Calculations on the (11-20) In2Ga2AlP5 surface (R3m) (film 6.0 angstroms in thickness) with PBEsol yield a computed minimum direct band gap of 0.626 eV.
With LDA, we obtain for the (1 1 0) HfSiO4 surface (F-43m) (film 8.7 angstroms in thickness) a computed minimum direct band gap of 0.671 eV.
Calculations on the (11-20) MgCd2Te3 surface (P3m1) (film 7.0 angstroms in thickness) with HSE06@PBE yield a computed minimum direct band gap of 2.403 eV.
With PBE0@PBE, we obtain for WMoTe4 (Pmma) a computed minimum direct band gap of 1.931 eV.
Calculations on the (110) surface of MgZn2O3 (Cmc21) (9.7 Å film) with HSE06 yield a computed minimum direct band gap of 3.498 eV. Experimentally, MgZn2O3 (alloy, P63mc) has a band gap of 3.99 eV (film, optical transmission).
Calculations on a sheet of MoSSe (Cm) (1 layer) with r2SCAN+D3(BJ) yield a computed minimum direct band gap of 1.653 eV.
Calculations on FeTeS (Pmn2_1) with HSE06 yield a computed minimum direct band gap of 1.296 eV.
Calculations on CdHgS2 (R3m) with PBE0@PBE yield a computed minimum direct band gap of 1.595 eV.
With r2SCAN+rVV10, we obtain for zinc-blende AlP a computed minimum direct band gap of 3.711 eV. As measured, AlP (F-43m) has a smallest direct gap of 3.6 eV (298 K).
With HSE06, we obtain for a slab model of the (001) surface of ZrTiO4 (thickness ≈ 8 Å, indexed as {001} in the underlying tetragonal cell, S substituted for the outermost O) a computed minimum direct band gap of 2.497 eV.
Calculations on BeCd4Se2Te3 (Cm) with HSE06@PBE yield a computed minimum direct band gap of 1.327 eV.
With r2SCAN, we obtain for the (0 0 1) rock-salt SrS surface (film 14.9 angstroms in thickness) a computed minimum direct band gap of 2.840 eV. Measurements on bulk SrS (NaCl type, Fm-3m) find a smallest direct gap of 4.83 eV (single crystal, 2 K, direct gap at X point).
Calculations on a sheet of ZrSSe (P3m1) (3 layers) with HSE06@PBE (remark: doubtful: the k-mesh, or the interpolation on it, may be too coarse) yield a computed minimum direct band gap of 2.188 eV.
With r2SCAN, we obtain for the (1 1 0) ScInN2 surface (P4/mmm) (film 4.5 angstroms in thickness) a computed minimum direct band gap of 0.853 eV.
Calculations on In2Te5 (Cmc2_1) with HSE06@PBE yield a computed minimum direct band gap of 1.274 eV.
With PBEsol, we obtain for the (11-20) CdAs2O6 surface (P-31m) (film 4.9 angstroms in thickness) a computed minimum direct band gap of 2.299 eV.
With r2SCAN, we obtain for the (1 1 1) surface of diamond (C) (10.3-Å-thick slab passivated with hydrogen) a computed minimum direct band gap of 3.193 eV. As measured, bulk C (Fd-3m) has a smallest direct gap of 7.3 eV (ultraviolet reflectance with Kramers-Kronig analysis).
With PBEsol+D3(BJ), we obtain for 4H-SiC (P6_3mc) a computed minimum direct band gap of 3.235 eV. Measurements on SiC (3C, F-43m) find a smallest direct gap of 6.0 eV (298 K).
Calculations on the (1 1 0) zinc-blende HgSe surface (F-43m) (film 20.0 angstroms in thickness) with HSE06 yield a computed minimum direct band gap of 0.507 eV. Experiment gives bulk HgSe (F-43m) a band gap of 0.0 eV (zero-gap material).
With SCAN, we obtain for the (1 0 0) Ga2AlP3 surface (Imm2) (film 3.9 angstroms in thickness) a computed minimum direct band gap of 2.473 eV.
With HSE06+D3(BJ), we obtain for the (1 1 0) surface of sphalerite (ZnS) (film 9.5 angstroms in thickness) a computed minimum direct band gap of 3.663 eV. In experiments on bulk ZnS (β, F-43m), the band gap is 3.54 eV (300 K).
With LDA, we obtain for PbBr2 (Cmce) a computed minimum direct band gap of 2.269 eV. Measurements on PbBr2 (Pnma) find a band gap of 4.1 eV (8 K, two-photon excitation spectroscopy).
With PBE, we obtain for MgGeN2 (P3m1) a computed minimum direct band gap of 0.247 eV. As measured, MgGeN2 (Pna21) has a band gap of 4.28 eV (film, optical transmittance).
With HSE06, we obtain for the (11-20) PbCdSeTe surface (R3m) (film 6.4 angstroms in thickness) a computed minimum direct band gap of 2.453 eV.